compound & symmetry & case & experiment & functional & result \\
\hline
rhombohedral Ba$_{2}$NaKBr$_{6}$ & R3, No. 146 & biaxially strained by -1.5% in the (0001) plane & - & PBEsol & lowest optical phonon at the zone centre (negative if imaginary) 35.79 cm⁻¹; mean electronic relative permittivity 2.895; long-wavelength refractive index (mean over directions) 1.701; birefringence (extraordinary less ordinary index) -0.004 \\
monoclinic silver diphosphide (AgP$_{2}$) & P2$_{1}$/c, No. 14 & - & thermal conductivity 1.2 W/(m K) (polycrystal, 295 K, less the electrons' part, lattice part of the measured thermal conductivity) & PBEsol & lowest optical phonon at the zone centre (negative if imaginary) 56.32 cm⁻¹; mean lattice thermal conductivity at 300 K 1.405 W/(m K); mean lattice thermal conductivity at 300 K with a single isotope of each element 1.407 W/(m K) \\